Simulation summary

With PBEsol, we obtain for ordered AlAs0.4Sb0.6 (I-4m2) (+1% biaxial strain in the (001) plane) (remark: without LO-TO splitting) a highest Γ-point phonon frequency of 346 1/cm.
Calculations on cupric oxide (P42/mmc) (+1.5% shear strain between [110] and [001]) with PBEsol (remark: without LO-TO splitting) yield a highest Γ-point phonon frequency of 555 1/cm. Measurements on unstrained CuO (monoclinic (tenorite), C2/c) find a highest zone-centre phonon of 625 cm⁻¹ (powder, 300 K, Raman spectroscopy).
With MACE-MPA-0 (machine-learned potential), we obtain for W2TaGeSi5 (Cm) (remark: without LO-TO splitting) a highest Γ-point phonon frequency of 372 1/cm.
Calculations on hexagonal chromium disilicide (at 3 GPa) with r2SCAN (remark: without LO-TO splitting) yield a highest Γ-point phonon frequency of 501 1/cm. In experiments on CrSi2 (P6222), the highest zone-centre phonon is 456 cm⁻¹ (the highest Raman-active mode, at 295 K, by Raman spectroscopy, on a single crystal).
Calculations on monoclinic strontium carbide with PBE (remark: without LO-TO splitting) yield a highest Γ-point phonon frequency of 1867 1/cm. Measurements on SrC2 (I4/mmm) find a highest zone-centre phonon of 1850 cm⁻¹ (powder).
Calculations on zirconium silicon telluride (P4/nmm) (+0.5% biaxial strain in the (100) plane) with LDA (remark: without LO-TO splitting) yield a highest Γ-point phonon frequency of 339 1/cm.
With MACE-MPA-0 (machine-learned potential), we obtain for TaAlCo4 intermetallic (F-43m) (remark: without LO-TO splitting) a highest Γ-point phonon frequency of 364 1/cm.
With PET-OMat-S+D3(BJ) (machine-learned potential), we obtain for Bi5SbSe2Te7 (P3m1) (remark: without LO-TO splitting) a highest Γ-point phonon frequency of 165 1/cm.
Calculations on Ga3AlP2As2 (Cm) (-1.5% uniaxial strain along [001]) with PBE (remark: without LO-TO splitting) yield a highest Γ-point phonon frequency of 416 1/cm.
With PBEsol, we obtain for magnesium tin nitride (R3m) (remark: without LO-TO splitting) a highest Γ-point phonon frequency of 663 1/cm.
Calculations on TiVO4 (Pmmm) with CHGNet 0.3.0 (machine-learned potential) (remark: without LO-TO splitting) yield a highest Γ-point phonon frequency of 673 1/cm.
Calculations on Cd3HgS3Se (P3m1) with SevenNet-0 (machine-learned potential) (remark: without LO-TO splitting) yield a highest Γ-point phonon frequency of 266 1/cm.
With PBE+D3(BJ), we obtain for Ga4TeSeS2 (P3m1) (-1.2% biaxial strain in the (0001) plane) (remark: without LO-TO splitting) a highest Γ-point phonon frequency of 337 1/cm.
With rev-vdW-DF2, we obtain for half-Heusler TiNiSi (remark: without LO-TO splitting) a highest Γ-point phonon frequency of 337 1/cm.
Calculations on YSc2InN4 (yttrium scandium indium nitride) (I4/mmm) (+6.75% shear strain between [110] and [001]) with PBEsol (remark: without LO-TO splitting) yield a highest Γ-point phonon frequency of 536 1/cm.
With PET-OMat-S (machine-learned potential), we obtain for Pt2CoIrSi8 (R3m) (remark: without LO-TO splitting) a highest Γ-point phonon frequency of 383 1/cm.